{"formula": "Mg2SnSiO6", "sg": "Cc", "xc": "r2SCAN", "remark": "doubtful: it includes the strain energy of another functional's geometry", "formation energy [eV/atom]": -2.6}
{"formula": "Fe3Sn", "sg": "P6_3/mmc", "case": "on the lattice of Fe3Ge", "xc": "optB86b-vdW", "net magnetization [μB per atom]": 1.5, "observed": "Fe3Sn (P63/mmc): net moment = 1.7 μB/atom (at 2 K, by SQUID magnetometry, on a single crystal)"}
{"formula": "CdSn2CuO4", "sg": "Imm2", "xc": "LDA", "density of states within about 0.2 eV of the Fermi energy [states/eV per atom]": 0.362, "highest spin moment of any atom [Bohr magnetons]": 0.000}
{"formula": "Fe5ZnO8", "sg": "F-43m", "case": "+2.4% uniaxial strain along [110]", "xc": "PBE", "remark": "doubtful", "density of states within about 0.4 eV of the Fermi energy [states/eV per atom]": 0.508, "degree of spin polarisation around E_F [%]": -42.23}
{"formula": "WSeTe", "case": "sheet, +1.2% biaxial strain in its plane", "xc": "PBE", "IP [eV]": 4.8}
{"formula": "CdCl2-type NiCl2", "sg": "R-3m", "case": "-2% biaxial strain in the (0001) plane", "xc": "vdW-DF-C09", "harmonic average of the effective mass of holes over crystal directions [m0]": 1.146, "highest spin moment of any atom [Bohr magnetons]": 1.413, "energy relative to the unstrained structure [meV per atom]": 6.122, "average in-plane stress (σ_xx + σ_yy)/2 (tensile > 0) [GPa]": -2.679, "observed": "unstrained NiCl2 (CdCl2 type, R-3m): ordered moment = 2.11 μB (for Ni)"}
{"formula": "CdCoF4", "sg": "Cmmm", "case": "+4.5% shear strain between [001] and [100]", "xc": "PBEsol", "calculated energy gap [eV]": 0.2}
{"formula": "rock salt TaC", "case": "-1.5% uniaxial strain along [111]", "xc": "LDA", "calculated energy gap [eV]": 0.0}
{"formula": "Si2CGe", "sg": "P3m1", "case": "+3% biaxial strain in the (0001) plane, other dimensions held", "xc": "PW91", "density of states within about 0.2 eV of the Fermi energy [states/eV per atom]": 0.106}
{"formula": "Ga4O4TeSe", "sg": "Cmmm", "xc": "r2SCAN", "remark": "doubtful", "density of states within about 0.2 eV of the Fermi energy [states/eV per atom]": 0.198}
{"formula": "ordered W0.5Mo0.5Se2", "sg": "P-3m1", "case": "at 6 GPa", "xc": "GFN1-xTB (tight binding)", "CBM effective mass [m0]": 0.63}
{"formula": "Ti3Ni3GeSi2", "sg": "P-62m", "case": "at 12 GPa", "xc": "PBEsol", "a-axis length [angstrom]": 5.952, "c-axis length [angstrom]": 3.615, "crystal density [g/cm^3]": 6.714, "mean NN distance [angstrom]": 2.362, "Ni-site bond length averaged over the 12 nearest neighbours [angstrom]": 2.594}
{"formula": "ordered W0.5Mo0.5", "sg": "Imma", "case": "started as C2/m", "xc": "r2SCAN+SOC", "density of states within about 0.2 eV of the Fermi energy [states/eV per atom]": 0.463}
{"formula": "RuCoNi2Al5", "sg": "Pmm2", "case": "at 4 GPa", "xc": "PBE", "remark": "doubtful", "highest spin moment of any atom [Bohr magnetons]": 1.158}
{"formula": "AgAu3S8", "sg": "Amm2", "xc": "rev-vdW-DF2", "crystal density [g/cm^3]": 6.453, "mean NN distance [angstrom]": 2.353, "a-axis length [angstrom]": 11.83, "unit-cell parameter b [angstrom]": 3.566, "c-axis length [angstrom]": 11.65, "mean radius of the first coordination shell around the sulfur site [angstrom]": 2.364}
{"formula": "LaNiZn", "sg": "P-62m", "xc": "LDA", "V/N [Å^3/atom]": 18}